## CuInS2 in P63/mmc
r2SCAN+D4 results
shear modulus (VRH average): 13.82 GPa
modulus of elasticity (Hill average): 38.88 GPa
C<sub>11</sub>: 85.75 GPa
C<sub>12</sub>: 37.88 GPa
C<sub>13</sub>: 52.42 GPa

## trigonal ordered HgS<sub>0.5</sub>Se<sub>0.5</sub> in P3m1, -0.75% isotropic strain within the (0001) plane
Stillinger-Weber (force field) results
remark: without LO-TO splitting
ω<sub>max</sub>(Γ): 341 cm⁻¹

## trigonal InSc<sub>2</sub>Y<sub>3</sub>N<sub>6</sub> in P3m1
PET-MAD-S 1.6 (machine-learned potential) results
C<sub>44</sub>: 104.6 GPa
isotropic Poisson ratio (VRH): 0.220
aggregate compressional wave velocity V<sub>P</sub>: 7.377 km/s
transverse acoustic velocity v<sub>T</sub> in polycrystalline form: 4.421 km/s
Debye temperature derived from elastic moduli: 616.3 K

## orthorhombic CoMgO<sub>2</sub> in Pmmm
LDA results
remark: doubtful
density of states within about 0.4 eV of the Fermi energy: 0.751 states/eV per atom

## orthorhombic CoBaKO<sub>3</sub> in Cmce
PBE+U results
maximum local spin moment: 2.860 μB

## Pt6GaBi in P4/mmm
PET-OMAD-S (machine-learned potential) results
shear modulus (VRH average): 44.48 GPa
modulus of elasticity (Hill average): 124.1 GPa
C<sub>11</sub>: 238.2 GPa
C<sub>12</sub>: 186.3 GPa
C<sub>13</sub>: 166.8 GPa
C<sub>33</sub>: 253.0 GPa

## cubic In<sub>3</sub>Lu in Pm-3m
rSCAN results
remark: doubtful
density of states within about 0.2 eV of the Fermi energy: 0.389 states/eV per atom

## monoclinic GaAl<sub>4</sub>P<sub>4</sub>Sb in Cm
PBE results
remark: doubtful
CBM effective mass: 0.35 m_e

## tetragonal Ga<sub>2</sub>TlP<sub>3</sub> in I-4m2
PBEsol+D3(BJ) results
calculated lowest direct band-gap energy E<sub>dir</sub>: 0.321 eV

## monoclinic Mo<sub>2</sub>CrNaO<sub>8</sub> in C2/c
PBE+U results
net spin moment: 0.00 μB/atom

## tetragonal ordered Ta<sub>0.5</sub>Nb<sub>0.5</sub>N in P4/mmm
PBEsol results
V/N: 10.5 Å3/atom

## monoclinic PbBi<sub>3</sub> in Cm
revPBE results
remark: doubtful
average electron speed at the Fermi level: 7.519 10⁵ m/s

## monoclinic Nb<sub>2</sub>VHfN<sub>4</sub> in P2/m
PET-OMat-S (machine-learned potential) results
minimum optical phonon frequency ω<sub>min</sub> at the Γ point (imaginary modes negative): -183.5 cm⁻¹

## CaCu5 in P6/mmm, +1% biaxial strain in the (0001) plane
r2SCAN results
V/N: 15.0 Å3/atom

## cubic Sc<sub>3</sub>BSn in Pm-3m
r2SCAN results
V/N: 20.1 Å3/atom
experiment: volume = 19.10 Å³/atom (diffraction)

## cubic SnZrBa<sub>2</sub>O<sub>6</sub> in Fm-3m
rSCAN results
V/N: 14.4 Å3/atom